First-principles data

With PET-OMat-S (machine-learned potential), we obtain for FeCo2Ni [I4/mmm] a second-order elastic constant C44 of 126.1 GPa, a Poisson's ratio (Hill) of 0.290, an isotropic aggregate VP of 5.681 km/s, a S-wave velocity of the polycrystalline material of 3.090 km/s and a θD^el of 460.7 K.
Calculations on Zr2TiPd2Ni2As4 [Pm] (+3% biaxial strain parallel to (001), zero out-of-plane strain) with r2SCAN meta-GGA yield an average distance from each atom to its closest neighbor of 2.517 Å, a shortest Ni–X distance (X in the first shell) of 2.419 Å and a longest Ni bond length in the first coordination shell of 2.894 Å.
Calculations on SrCoAlO6 [P-31c] (fixed SrCoGaO6 cell) with HSE06 hybrid DFT yield a magnetic moment of 0.44 Bohr magnetons per atom.
With HSE06 hybrid DFT, we obtain for HgSb2SeSCl2 [Cm] an average volume per atom of 31.1 Å^3/atom.
Calculations on Hf4CoSe8 [C2/m] with HISS yield a theoretical energy band gap of 0.00 eV.
Calculations on La6Bi3PTe2 [C2/m] with r2SCAN meta-GGA yield an average volume per atom of 34.4 Å^3/atom.
With M06-SX, we obtain for Ba3Fe2GeO9 [P-3m1] (on the lattice of Ba3Fe2SnO9) a magnetic moment of 0.53 Bohr magnetons per atom.
Calculations on α-AgGaO2 (+2.25% (0001) biaxial strain) with HSE06 hybrid DFT yield a lattice parameter a of 3.070 Å, a c-axis length of 18.43 Å, a theoretical density of 6.942 g/cm³, an average distance from each atom to its closest neighbor of 2.042 Å, a shortest Ag–X distance (X in the first shell) of 2.095 Å and a longest Ag bond length in the first coordination shell of 2.095 Å. In the lab, unstrained AgGaO2 (3-layer polytype, R-3m) shows a = 2.989, c = 18.534 Å (powder).
Calculations on Sn2ZrPbO6 [P4mm] with HSE06 hybrid DFT yield an average electron effective mass of 0.34 m_e.
With DFT (PBEsol), we obtain for Cu2MnSnS4 [Fmm2] a magnetic moment of 0.00 Bohr magnetons per atom. In the lab, Cu2MnSnS4 (I-42m) shows a saturation moment per atom of 0.5875 μB (in a saturating field, 1.4 K, vibrating-sample magnetometry).
With PET-OMAD-S (machine-learned potential), we obtain for Ti6NiAl [Pm-3] (-1% (001) biaxial strain) an average volume per atom of 15.0 Å^3/atom.
Calculations on LaMnSb2 [P4/nmm] with LAK yield a magnetic moment of 0.00 Bohr magnetons per atom.
Calculations on Fe3Co3Ni [I4mm] (+1.2% biaxial strain in the (110) plane) with HSE06 hybrid DFT yield a theoretical energy band gap of 0.00 eV.
With HSE06 hybrid DFT, we obtain for Nb2WVS8 [Cmmm] (remark: doubtful: it includes the strain energy of another functional's geometry) a ΔHf of -0.82 eV per atom.
With r2SCAN meta-GGA, we obtain for CsMgBiCl6 [P312] (at 3 GPa) a median of the energy distribution of optical transitions of 9.214 eV.
With vdW-DF3-opt2, we obtain for SrAgSb [P-6m2] an average volume per atom of 28.1 Å^3/atom. When SrAgSb (P63/mmc) is measured, the volume is 27.93 Å³/atom (diffraction).
Calculations on V5RuGe2 [P-4m2] (uniaxial strain ε = -1.6% along [100]) with DFT (PBEsol) yield an average volume per atom of 12.8 Å^3/atom.
Calculations on Fe3Al2Sn [P-3m1] with DFT (PBEsol) yield a ΔHf of -0.18 eV per atom.
Calculations on CdSnSeTe [I-4m2] with DFT (PBEsol) yield a density of states within about 0.2 eV of the Fermi energy of 0.220 states/eV per atom.
Calculations on Gd2CuO4 [I4/mmm] with DFT (PBEsol) yield a lattice parameter a of 3.858 Å, a c-axis length of 11.78 Å, a theoretical density of 8.370 g/cm³, an average distance from each atom to its closest neighbor of 2.118 Å, a shortest Cu–X distance (X in the first shell) of 1.929 Å and a longest Cu bond length in the first coordination shell of 1.929 Å. In the lab, Gd2CuO4 (I4/mmm) shows a = 3.89, c = 11.85 Å (tetragonal).
With HSE06 hybrid DFT, we obtain for MoO3-II (-1.5% (001) biaxial strain) a threshold energy for strong absorption (10 per micrometer) of 4.172 eV, a reflectance at 589 nm of 17.62 %, a n at 589 nm of 2.447, an Im(ñ) at 589 nm of 0.000, a n at 193 nm of 1.910 and an Im(ñ) at 193 nm of 1.739. As measured, unstrained MoO3 (Pnma) has a refractive index of 2.3.
Calculations on Fe9Co2Mn [P4/mmm] with DFT (PBEsol) yield a second-order elastic constant C13 of 180.8 GPa, a second-order elastic constant C33 of 311.3 GPa, a second-order elastic constant C44 of 148.2 GPa, a maximum atom-resolved spin moment of 2.540 μB, a Poisson's ratio (Hill) of 0.295 and an isotropic aggregate VP of 6.508 km/s.
Calculations on YPdSn2 [P4/nmm] with r2SCAN meta-GGA yield a lowest zone-center optical phonon frequency (negative if imaginary) of 48.48 cm-1.
Calculations on Ni2AgCu3Al2 [R3m] with SevenNet-l3i5 (machine-learned potential) yield a ΔHf of -0.22 eV per atom.